Simulation summary

Calculations on α-LiAlO2 with PBE yield a calculated bandgap of 6.06 eV. With HSE06, we obtain for a sheet of HfS2 (P63mc) (2 layers) a calculated bandgap of 1.95 eV. When bulk HfS2 (P-3m1) is measured, the band gap is 1.7 eV. With LDA, we obtain for TiO(10-10) (#189) (7.1 Å film) a calculated bandgap of 0.00 eV. Calculations on CuPt-ordered GaP0.5As0.5(11-20) (#160) (4.0 Å film) with LDA yield a calculated bandgap of 1.75 eV. Experimentally, bulk GaP0.5As0.5 (alloy, F-43m) has a band gap of 2.05 eV. With PBEsol, we obtain for Sc2NbVAl4Sb4 (#21) a calculated bandgap of 0.00 eV. With MS2, we obtain for CaCd2As2(11-20) (#164) (6.7 Å film) a calculated bandgap of 0.36 eV. Calculations on the (110) surface of zinc-blende GaAs (F-43m) (16.3 Å film) with PBE0@PBE yield a calculated bandgap of 1.93 eV. Experiment gives bulk GaAs (zincblende, F-43m) a band gap of 1.4 eV. Calculations on BiCu(11-20) (#194) (8.8 Å film) with WC yield a calculated bandgap of 0.00 eV. As measured, bulk BiCu (NiAs type, P63/mmc) has a band gap of 0 eV (a metal, no gap). Calculations on Al5GaN4As2 (#157) with LDA yield a calculated bandgap of 0.27 eV. Calculations on antifluorite Li2Se(111) (6.9 Å film) with PBEsol+D3 yield a calculated bandgap of 3.56 eV. Calculations on a sheet of gamma-GaSe (#160) (3 layers) with PBE+D3(BJ) yield a calculated bandgap of 1.25 eV. When GaSe (R3m) is measured, the band gap is 2.3 eV (film, doped, 3 layers, 77 K, Scanning tunnelling spectroscopy). Calculations on HfZrO4 (Pban) with LDA yield a calculated bandgap of 4.14 eV. With LDA, we obtain for ordered NiGe0.5Si0.5(001) (#11) (11.3 Å film) a calculated bandgap of 0.00 eV. Calculations on the (110) face of diamond (C) (5.1 Å film, hydrogen-capped) with PBE0@PBE yield a calculated bandgap of 3.87 eV. In the lab, bulk C (diamond, Fd-3m) shows a band gap of 5.5 eV (bulk). With PBEsol+D3(BJ), we obtain for a sheet of ordered Mg0.5Zn0.5Br2 (#12) (1 layer) a calculated bandgap of 3.45 eV. Calculations on CoNiSi2(110) (#26) (8.2 Å film) with PBE yield a calculated bandgap of 0.00 eV.